Calculated properties

DFT-r2SCAN predicts that tetragonal AlZn (space group P4/nmm) has an E_f of 0.02 eV atom⁻¹.
HSE06 multiphonon and radiative capture coefficients in Shockley-Read-Hall statistics predicts that 10-nm-thick Ba-doped Al9Ga12In15N36 has a log10 of the trap-assisted (SRH) recombination lifetime of -7.88 s.
DFT-PBE gives Pd2B (space group I4/mcm) an E_f of -0.09 eV atom⁻¹.
Experiment gives Ba2In2O5 (Ima2) a volume of 16.97 Å³/atom (diffraction). DFT-r2SCAN gives orthorhombic barium indium oxide (Ba2In2O5) (space group Ima2) a volume per atom of 17.0 Å^3/atom.
DD-RSH-CAM with spin-orbit coupling predicts that CsMgCl3 (space group P63/mmc) has a computed excess of the smallest direct bandgap over the fundamental bandgap at the DD-RSH-CAM level of 0.00 eV.
r2SCAN+rVV10 gives tetragonal Zr2CsTeS3 (001) (space group I4/mmm) a surface energy of 0.15 J/m^2.
DFT-r2SCAN predicts that LaThPbSb (space group Pmm2) has a magnetization M of 0.00 μB/atom.
HSE06+D3 gives monoclinic SnCaI4 (space group C2/m) a magnetization M of 0.00 μB/atom.
PBE predicts that Pt/Pd/Rh(111) (ε = −2%, T = 150 °C) has a d-band centre (ε_d) of -2.51 eV, a lowest exchange energy E_ex with the second layer of 0.09 eV, a ν_M–CO (atop) of 484 1/cm, a desorption T of 409 K and a CO surface coverage of 0.25 ML.
DFT-r2SCAN gives Ac2TeO6 (space group P321) a magnetization M of 0.00 μB/atom.
PBEsol interface line-up with HSE06 oxide band edges predicts that the TiN electrode on 2.75-nm-thick HfO2 and 0.4-nm-thick SiO2 with 2 scandium atom(s) in the capping plane, 3 oxygen-plane and 4 contact-plane sites unoccupied, and 1 oxygen atom(s) in the second plane has an effective metal work function of 4.80 eV.
DFT-PBE gives the (311) surface plane of cubic thallium monoselenide (TlSe) (space group Fm-3m) an E_vac − E_F of 4.82 eV.
PBEsol gives Si: the Si(001) surface with 2 Ge, 1 Si and 2 H added, structure 51c585 an energy relative to the starting structure of -0.27 eV.
r2SCAN+rVV10 predicts that orthorhombic GaBe4SbTe4 (space group Imm2) has an E_f of -0.37 eV atom⁻¹.
DFT-r2SCAN predicts that cubic AuPtCa2 (space group Fm-3m) has an E_f of -0.89 eV atom⁻¹.
DFT-r2SCAN predicts that monoclinic LiGe2N3 (space group Cc) has an E_f of -0.41 eV atom⁻¹.
DFT-PBE gives Sr3Rh4Pb4 (space group I4/mmm) a volume per atom of 26.3 Å^3/atom.
r2SCAN+rVV10 gives trigonal Zn2EuAs2 (space group P-3m1) a density of 6.75 g/cm³, an energy above the lowest-energy combination of other phases of -80 meV per atom, a cohesive energy of 3.20 eV atom⁻¹ and a density of states at the Fermi level of 0.11 per eV per atom.
PBEsol predicts that Cu: the Cu(100) surface with 1 Cu, 1 O and 1 H added, structure 645766 has an energy relative to the starting structure of -1.00 eV.
In experiments on In2Zn2S5 (R3m), the band gap is 2.62 eV (IIIa, 300 K, direct, E perpendicular to c, reflection). DFT-HSE06 gives rhombohedral In2Zn2S5 (space group R3m) a computed E_g of 0.90 eV.
DFT-PBE predicts that hexagonal Y5La4Ba (0001) (space group P-6m2) has an E_vac − E_F of 2.25 eV.
DFT-HSE06 gives tetragonal ThCuNSe (space group P4/nmm) a computed lowest direct bandgap of 2.26 eV.
DD-RSH-CAM gives rhombohedral NiZnF6 (space group R-3) a computed electronic band gap from the dielectric-dependent range-separated hybrid DD-RSH-CAM of 6.25 eV.
When Li2S (Fm-3m) is measured, the volume is 15.62 Å³/atom (diffraction). r2SCAN+rVV10 predicts that antifluorite dilithium sulfide (space group Fm-3m) has a volume per atom of 15.2 Å^3/atom.